* Sc9HfAl2 in P4/mmm, neutral Sc vacancy (site 4 of 4), 24-atom cell: TPSS electronic DOS in a window of about ±0.4 eV centered on the Fermi energy 1.310 states/eV per atom
* MgGeP2 in I-42d, Pt_Mg, 1 in 8: r2SCAN a-axis length 5.785 Å, c 10.32 Å, mean dopant-site bond length (CN = 4) 2.350 Å, atomic volume change ΔΩ/Ω0 -1.847 %
* Pb4SSeTe2 in Cm: PBEsol Voigt–Reuss–Hill shear modulus 27.40 GPa, isotropic Young's modulus in the Voigt–Reuss–Hill (VRH) scheme 69.30 GPa, VRH Poisson's ratio 0.265, speed of sound (longitudinal, polycrystalline) 3.220 km s⁻¹, transverse elastic wave velocity in the polycrystal 1.821 km s⁻¹
* GaAlRu in Fdd2: PBEsol+DMFT largest local d moment surviving at long times in the paramagnet 0.009 μ_B, instantaneous d-shell moment (maximum over sites) 1.427 μ_B
* PtRu6Ta5 in Immm, (010) surface plane, 10.2 Å film: optB88-vdW electron work function 4.41 eV
* Cr4Mo in I4/m, (100) surface plane, 9.7 Å film: HSE06 electron work function 4.32 eV
* Mo4W3Ta2 in P-3m1, (11-20) surface plane, 6.7 Å film: HSE06 computed VBM–CBM gap 0.00 eV
* AlGaCu2Te4 in I-42m, Li_Cu, 1 in 8: HSE06 computed largest spacing between adjacent energy levels near the Fermi level 1.112 eV, computed gap between the highest occupied and lowest unoccupied levels 1.112 eV; vs measured: AlGaCu2Te4 (alloy, I-42d): band gap 1.42 eV (nanostructure)
* ZnRhRuV in F-43m, (110) surface plane, 6.3 Å film: r2SCAN specific surface energy 2.49 J/m2
* Rh2CaSrGe2 in P4mm, Cd_Ca, 1 in 4: HSE06 energy of substitution 1.07 eV
* SnCoTcTi in F-43m: HSE06 computed direct gap Eg,dir 0.774 eV
* Co3Fe in R-3m, (11-20) surface plane, 3.7 Å film: PBEsol electron work function 4.34 eV